DFT results

## Co$_2$Pt$_2$NiAl, (010)-oriented film, approximately 7 Å thick, indexed in the ordered unit cell, with Ru on the outermost Al sites
HISS results
remark: doubtful
electron work function: 4.65 eV

## orthorhombic Ni$_3$Sn (space group #59), (001) surface plane, 4.5 Å thick
r²SCAN results
specific surface energy: 1.42 J m-2

## Rb2AgRhCl6 (space group P-3m1), (10-10) surface, 12.0 Å film
GGA-PBEsol results
specific surface energy: 0.10 J m-2

## cubic RuCuAl$_2$ (space group #225), Ge$_{Al}$, 1/16 substitution
LDA results
substitution energy: 1.19 eV

## tetragonal LaYRu$_2$Si$_2$ (space group #99)
SevenNet-0 (machine-learned potential) results
E$_f$: -0.83 eV per atom

## chalcopyrite silver indium selenide, Ni$_{Ag}$, 1/8 substitution
r²SCAN results
substitution energy: 0.50 eV

## lambda-Fe$_2$W
GGA-PBEsol results
remark: doubtful
a-axis length: 4.618 Å
lattice constant c: 7.645 Å
measured: a = 4.74, c = 7.73 Å (C14 (MgZn2 type))

## monoclinic Al$_2$Ge$_2$O$_7$ (space group #15)
TPSS results
direction-averaged hole mass m$_h$ (harmonic mean): 4.749 m_e

## A15 iron, (001) surface plane, 11.6 Å thick
GGA-PBEsol results
density of states N(E) averaged over approximately E$_F$ ± 0.2 eV: 1.165 states/eV per atom
spin polarization ratio near the Fermi energy: 20.16 %
maximum spin magnetic moment on a single atom: 2.895 μB

## rhombohedral CaPd$_2$NiGa$_4$ (space group #166), Co$_{Pd}$, 1/8 substitution
PBEsol+DMFT results
largest paramagnetic-state d-shell local moment at long times: 0.250 μB
largest equal-time local magnetic moment of any d shell: 1.397 μB

## cubic Fe$_2$CoGe (space group #216), Mg$_{Co}$, 1/8 substitution
GGA-PBEsol results
density of states N(E) averaged over approximately E$_F$ ± 0.4 eV: 0.638 states/eV per atom
spin polarization ratio near the Fermi energy: -3.57 %
total magnetic moment per cell: 38.95 μB
maximum spin magnetic moment on a single atom: 2.665 μB

## rhombohedral Au$_2$AgZn$_4$ (space group #166), (10$\bar{1}$1) surface plane, 7.4 Å thick
GGA-PBEsol results
calculated VBM–CBM gap: 0.00 eV

## ZnO (space group R3m)
HSE06 results
volume per atom: 11.9 Å^3/atom
measured: ZnO (P63mc): volume = 11.90 Å³/atom (293 K, diffraction)

## orthorhombic TaRuP (space group #62), neutral Ru$_{Ta}$, pure-element reservoirs, 24-atom supercell
MACE-MPA-0 (machine-learned potential) results
ΔE$_f$: 1.20 eV

## tetragonal TaPd$_2$ (space group #139), (001) surface plane, 16.7 Å thick
LDA results
density of states N(E) averaged over approximately E$_F$ ± 0.2 eV: 0.656 states/eV per atom

## half-Heusler lithium zinc arsenide, (110) surface plane, 4.2 Å thick
rev-vdW-DF2 results
CBM depth below vacuum: 3.07 eV